CdZn2Mg3S3Se3 (P31m), -2.4% [0001] uniaxial strain by DFT (PBEsol) → a 7.081 Å, c-axis lattice parameter 6.398 Å, mass density 3.880 g/cm^3, average nearest-neighbour interatomic distance 2.404 Å, shortest Se–neighbor distance in the first coordination shell 2.436 Å, first-shell Se bond distance (max.) 2.620 Å
MoNbS4, nanosheet, uniaxially strained in-plane by +1.5%, normal to a shortest lattice vector, remaining dimensions unchanged by DFT (PBEsol) → average nearest-neighbour interatomic distance 2.415 Å, distance between the outermost atomic planes 3.101 Å, shortest S–neighbor distance in the first coordination shell 2.410 Å, first-shell S bond distance (max.) 2.468 Å
HT-clinoenstatite magnesium metasilicate, ε_biax = -0.75% in the (001) plane by DFT (PBE) → average volume per atom 11 Å³/atom [experiment: unstrained MgSiO3 (Pbca): volume = 10.41 Å³/atom (diffraction)]
Sn8AuAg (C222) by SevenNet-0 (machine-learned potential) (remark: doubtful: it relaxed to a cell whose proportions differ from the given one's by over 8%) → E_form -0.1 eV atom⁻¹
AlYN2 (P-6m2) by PBEsol+SOC (remark: doubtful) → orientationally averaged effective hole mass (harmonic average) 0.947 m_e
TiCo6Pb3Si3 (P3m1), on the lattice of TiCo6Ge3Si3 by DFT (PBE) → calculated band gap 0.0 eV
ordered Hf0.5Ti0.5VO4 (C222), (010) biaxial strain, ε∥ = -1.5%, ε⊥ = 0 by DFT (PBEsol) → D(E) averaged from about 0.4 eV below to about 0.4 eV above EF 0.415 states/eV per atom, spin polarization P close to the Fermi level 86.94 %, maximum spin magnetic moment on a single atom 0.933 Bohr magnetons, strain-induced change in total energy 9.381 meV/atom, mean biaxial stress (tension positive) -8.528 GPa
CoRh (R-3m) by DFT (PBE) → average volume per atom 13 Å³/atom
NiCoFe (Imm2), +2% [100] uniaxial strain by MEAM (force field) → average volume per atom 11 Å³/atom
HfSnSi2O8 (Pmmm) by DFT-LDA → E_form -2.9 eV atom⁻¹
TaCu3Se2S2 (Cmm2) by DFT (PBEsol) → a 7.673 Å, unit-cell parameter b 7.935 Å, c-axis lattice parameter 5.513 Å, mass density 5.874 g/cm^3, average nearest-neighbour interatomic distance 2.343 Å, shortest Se–neighbor distance in the first coordination shell 2.438 Å
Ti2PbSrO6 (I-42m), ε_biax = +0.5% in the (001) plane by DFT (PBEsol) → a 5.545 Å, c-axis lattice parameter 7.810 Å, mass density 6.729 g/cm^3, average nearest-neighbour interatomic distance 2.101 Å, shortest Sr–neighbor distance in the first coordination shell 2.668 Å, first-shell Sr bond distance (max.) 2.869 Å